DFT results

optPBE-vdW gives Fe7Ni (Pmmm) (-0.75% biaxial strain in the (001) plane) a total magnetic moment per atom of 2.22 μB/atom. PET-MAD-S 1.6 (machine-learned potential) predicts that K2ScAlF4Cl4 (I4/mmm) has a volume per atom of 20.3 Å^3/atom. r²SCAN gives La2Ni4ZnTl3 (P-4m2) a volume per atom of 20.3 Å^3/atom. GGA-PBEsol predicts that NaN3 (C2/m) has an onset of the high-absorption region (α ≥ 10/μm) of 4.749 eV, a reflectance (589 nm) of 9.546 %, an index of refraction at 589 nm of 1.894, an extinction coefficient κ (λ = 589 nm) of 0.000, an index of refraction at 193 nm of 0.299 and an extinction coefficient κ (λ = 193 nm) of 1.860. Measurements on NaN3 (R-3m) find a refractive index of 1.52 (along c). SCAN predicts that HfTaSnSe6 (P3m1) (remark: doubtful: it includes the strain energy of another functional's geometry) has a formation energy of -0.84 eV/atom. r²SCAN gives Hf4ZrCo5 (P4/mmm) a maximum atom-resolved spin moment of 1.434 Bohr magnetons. r2SCAN+D3(BJ) gives VPtS2Se2 (Pm) a total magnetic moment per atom of 0.17 μB/atom. r²SCAN gives MgTlAlTe4 (I-4) a mh* (harmonic average over directions) of 0.289 m₀, a modulus of rigidity (Hill average) of 14.37 GPa, a polycrystalline Young's modulus (Hill) of 36.40 GPa, a C11 of 37.57 GPa and a C12 of 21.29 GPa. r²SCAN predicts that W4Mn3 (R-3m) (lattice parameters set to W4Mo3 values) has an average nearest-neighbour interatomic distance of 2.695 angstrom and an average distance from the Mn site to its 8 nearest neighbors of 2.744 angstrom. HSE predicts that ZnSnP14 (Pnma) (+3% uniaxial deformation along [010]) has a calculated band-gap energy of 1.72 eV. In the lab, unstrained ZnSnP14 (Pnma) shows a band gap of 1.6 eV. r²SCAN gives GaAl4P4As (R3m) (+1.2% shear strain between [0001] and [11-20]) an onset of the high-absorption region (α ≥ 10/μm) of 3.469 eV, a reflectance (589 nm) of 26.59 %, an index of refraction at 589 nm of 3.129, an extinction coefficient κ (λ = 589 nm) of 0.000, an index of refraction at 193 nm of 1.612 and an extinction coefficient κ (λ = 193 nm) of 3.004. r2SCAN+rVV10 predicts that MgAsP (C222) has a calculated band-gap energy of 1.33 eV. r²SCAN predicts that Na2LiAsSe4 (I-4) has a mh* (harmonic average over directions) of 1.006 m₀ and a median optical excitation energy of 5.401 eV. r²SCAN gives Ag2CuAu9 (C2/m) (under biaxial strain of +1.5% in the (100) plane) a volume per atom of 17.2 Å^3/atom. GGA-PBEsol predicts that Y5FeAg4 (P4/mmm) has a formation energy of -0.23 eV/atom. GGA-PBEsol gives MgCdB4 (Pmma) a volume per atom of 10.1 Å^3/atom. DFT-LDA gives RuMoN2 (R-3m) (on the lattice of TiMoN2) a calculated band-gap energy of 0.00 eV. PET-OMat-S (machine-learned potential) predicts that CoPtMn2 (I-4m2) has a frequency of the lowest Γ-point optical mode (negative values denote imaginary frequencies) of 138.7 cm⁻¹. r²SCAN predicts that PbS2 (P4/nmm) has a density of states N(E) averaged over approximately EF ± 0.2 eV of 0.638 states/eV per atom. rev-vdW-DF2 gives Sn4S2Se5Te (P3m1) a reflectance (589 nm) of 40.53 %, an index of refraction at 589 nm of 3.528, an extinction coefficient κ (λ = 589 nm) of 1.797, an index of refraction at 193 nm of 1.132 and an extinction coefficient κ (λ = 193 nm) of 2.283. BLYP gives FeNi2Se4 (C2/m) (spins parallel) a total magnetic moment per atom of 0.12 μB/atom. GGA-PBEsol gives Cu2CdGeTe4 (I-42m) (uniaxial ε_[001] = +2%, ε⊥ = 0) an E_strain of 2.254 meV per atom and a uniaxial tensile stress (negative in compression) of 1.368 GPa. HSE gives M-Nb2O5 (I4/mmm) a volume per atom of 14.1 Å^3/atom. When Nb2O5 (I4/mmm) is measured, the volume is 14.29 Å³/atom (diffraction). DD-PBE0 gives C7H7IO4 (P-1) a calculated band-gap energy of 4.97 eV. r²SCAN predicts that TiCu3 (Pm-3m) has a modulus of rigidity (Hill average) of 26.95 GPa, a polycrystalline Young's modulus (Hill) of 75.95 GPa and a Poisson's ratio (Voigt–Reuss–Hill average) of 0.409. PET-MAD-S 1.6 (machine-learned potential) gives Ba4Mg3Zn (P4/mmm) (under biaxial strain of +2.4% in the (001) plane) an E_strain of 3.977 meV per atom and an average in-plane stress (tensile positive) of 0.670 GPa. r²SCAN gives Ba2RuPbS6 (P4/mmm) (pressurized to 3 GPa) a density of states N(E) averaged over approximately EF ± 0.2 eV of 0.361 states/eV per atom and a maximum atom-resolved spin moment of 1.976 Bohr magnetons. r2SCAN+rVV10 predicts that Ti6CoCu (I4/mmm) has a formation energy of -0.09 eV/atom. OFR2 predicts that Sr2ZrPdO6 (Fm-3m) has a volume per atom of 12.9 Å^3/atom. GW (G0W0 from PBEsol) predicts that Sr4MgZnSb4 (Cm) (-1.5% biaxial strain in the (001) plane) has a calculated direct gap Eg,dir of 1.307 eV. r²SCAN gives rock-salt SnTe (-1.6% uniaxial deformation along [001]) an E_strain of 3.529 meV per atom and a uniaxial tensile stress (negative in compression) of -2.232 GPa. HSE predicts that Ag3PO4 (P-43n) (under biaxial strain of +1.5% in the (001) plane) has a calculated density of 6.177 g/cm^3, an average nearest-neighbour interatomic distance of 1.861 angstrom, a distance from oxygen to the closest atom in its first coordination shell of 1.547 angstrom, a longest O–neighbour distance in the first coordination sphere of 1.547 angstrom and an out-of-plane strain normal to (001) of -1.786 %. Experimentally, unstrained Ag3PO4 (P-43n) has a density of 6.37 g/cm³.